Computed values

When triclinic W2NiLi2O8 in P-1 (+2% biaxial strain in the (010) plane) is calculated with LDA+U, the maximum spin magnetic moment on a single atom is 1.738 μB. Experimentally, W2NiLi2O8 (P-1) has an ordered moment of 1.8 μB (for Ni, at 1.5 K, by neutron diffraction, on a powder). We ran DFT (LDA) on CoFeGa4O8 in F-43m (at 9 GPa) and found that its maximum spin magnetic moment on a single atom is 3.503 μB. When monoclinic VTi2HfO8 in Pm is calculated with BLYP, the maximum spin magnetic moment on a single atom is 0.981 μB. We ran PBE+U on cubic Ni2Mn2OF6 in Fd-3m and found that its maximum spin magnetic moment on a single atom is 4.680 μB. We ran LAK on CrN in I4/mmm and found that its maximum spin magnetic moment on a single atom is 2.707 μB. Measurements on CrN (phase not stated) find an ordered moment of 2.36 μB (for Cr, 4.2 K, low-temperature distorted phase, neutron diffraction). We ran revTPSS on siderite (FeCO3) in R-3c and found that its maximum spin magnetic moment on a single atom is 3.609 μB. Measurements on it find an ordered moment of 5 μB (calcite type, for Fe, neutron diffraction). We ran DFT-r2SCAN on tetragonal InCo6TlO8 in I4/m and found that its maximum spin magnetic moment on a single atom is 2.510 μB. We ran DFT-r2SCAN on orthorhombic Co2Ba2O5 in Ima2 and found that its maximum spin magnetic moment on a single atom is 2.580 μB. We ran DFT-r2SCAN on RbCoNiF6 in Imma and found that its maximum spin magnetic moment on a single atom is 3.170 μB. When orthorhombic NiNaKF4 in Fmm2 (at 2.5 GPa) is calculated with DFT-PBE, the maximum spin magnetic moment on a single atom is 1.572 μB. We ran PBE+U on KCoHfF7 in Cmcm and found that its maximum spin magnetic moment on a single atom is 2.800 μB. We ran DFT-r2SCAN on rhombohedral VPdSr3O6 in R-3c and found that its maximum spin magnetic moment on a single atom is 2.350 μB.